DFT results

Calculations on a neutral Na monovacancy (VNa) in NaSrAs (P-62m) (27-atom cell) with PBEsol yield a mean outward NN displacement Δr around the defect of -0.038 angstrom and a maximum host-atom displacement of 0.171 angstrom.
Calculations on the (0001) surface of CaMg2Sb2 (P-3m1) (7.6 Å film) with HSE06@PBE yield a theoretical direct band gap of 2.229 eV.
With PBE, we obtain for ordered NiGe0.5Si0.5 (P21/m) a volume of 13 Å³ per atom.
With PBE, we obtain for cobalt(II) telluride (P63/mmc) a cell length a of 3.933 angstrom, a cell length c of 5.313 angstrom, a calculated density of 8.702 g/cm3, a mean nearest-neighbour (NN) spacing of 2.631 angstrom and a minimum atomic pair distance r_min of 2.631 angstrom. Measurements on it find a = 3.882, c = 5.367 Å (NiAs type) and a density of 8.77 g/cm³ (B8).
With PBE+D3(BJ), we obtain for a (010)-oriented silica surface (Cc) (4.4 Å film) a valence band maximum below the vacuum level of 8.3 eV. As measured, SiO2 (amorphous) has an ionisation energy of 9.4 eV.
With HSEsol, we obtain for the (010) surface of GeSiN2O (Cm) (4.5 Å film) a theoretical band gap of 2.0 eV.
With r2SCAN, we obtain for a neutral Se monovacancy (VSe) in TlSe-type thallium indium diselenide (32-atom cell, from the pure elements) (remark: doubtful: it includes the strain energy of another functional's geometry) an E_form of 2.2 eV.
Calculations on a (110)-oriented gallium niobate surface (C2/m) (3.6 Å film) with r2SCAN yield an electron affinity (EA) of 3.9 eV.
Calculations on TiW5 (Cmmm) with EAM (force field) yield a volume of 16 Å³ per atom.
Calculations on a neutral F monovacancy (VF) in potassium hexafluorogermanate (P-3) (27-atom cell) with r2SCAN yield a mean outward NN displacement Δr around the defect of -0.086 angstrom and a maximum host-atom displacement of 0.169 angstrom.
With PBE+U, we obtain for the (101) surface of CuO (P42/mmc) (7.7 Å film) a N(E) within ~0.2 eV of E_F of 0.635 states/eV per atom.
With rev-vdW-DF2, we obtain for a two-dimensional structure of Fe2AsCl (P4mm) (2 layers) a mean nearest-neighbour (NN) spacing of 2.426 angstrom, a thickness between the outermost atoms of 9.517 angstrom and an average spacing between adjacent layers of 6.066 angstrom.
With PET-OMat-S (machine-learned potential), we obtain for Li substituting for Cu in La2CuO4 (Cmce) (1 in 4) an energy of substitution of -2.6 eV.
Calculations on H substituting for O (HO) (4-fold site) in yttrium niobate (P2/c) (1 in 16) with PBE yield an energy of substitution of 5.1 eV.
Calculations on As substituting for Si (As_Si) in cubic trivanadium silicide (12.5% As) with PBE yield a net spin magnetic moment per cell of 0.096 Bohr magnetons and a maximum atom-resolved spin moment of 0.003 Bohr magnetons.
With PBEsol, we obtain for lithium niobate (C2/m) (remark: doubtful: it includes the strain energy of another functional's geometry) a ΔH_f of -2.6 eV atom⁻¹. As measured, LiNbO3 (rhombohedral, R3c) has a formation enthalpy of -1342 kJ/mol (powder, 298 K, oxide melt solution calorimetry with thermochemical cycle).
With LDA, we obtain for tin antimonide (Immm) a theoretical band gap of 0.0 eV. In experiments on SnSb (phase not stated), the band gap is 0 eV (a metal, no gap).
With LDA, we obtain for ordered YSc0.5In0.5N2 (R-3m) a cell length a of 3.327 angstrom, a cell length c of 31.88 angstrom, a calculated density of 6.415 g/cm3, a mean nearest-neighbour (NN) spacing of 2.318 angstrom and a minimum atomic pair distance r_min of 2.291 angstrom.
Calculations on a neutral native Sn interstitial (Sn_i) in MgSnO2 (Pm) (24-atom cell, from the pure elements) with LDA (remark: doubtful: it includes the strain energy of another functional's geometry) yield an E_form of 1.4 eV.
With r2SCAN, we obtain for a (11-20)-oriented copper indium diselenide surface (R3m) (8.2 Å film) (remark: doubtful: it includes the strain energy of another functional's geometry) a specific surface energy of 0.3 J m-2.
With PBE, we obtain for a (11-20)-oriented GaAlNAs surface (R3m) (3.5 Å film) a specific surface energy of 0.1 J m-2.
With PBEsol+D3(BJ), we obtain for a (11-20)-oriented ordered Mg0.2Cd0.6Zn0.2Te surface (R3m) (6.8 Å film) an electron affinity (EA) of 3.4 eV.
With PBE, we obtain for a thin film exposing the (110) face of MnRh (about 8 Å thick, with Re for the outermost Mn) a work function Φ of 5.1 eV.
With HSE06@PBE, we obtain for Ge2BiSbTe5 (Cm) (remark: doubtful: the k-points may have missed a band edge, or a crossing of bands) a theoretical band gap of 0.2 eV.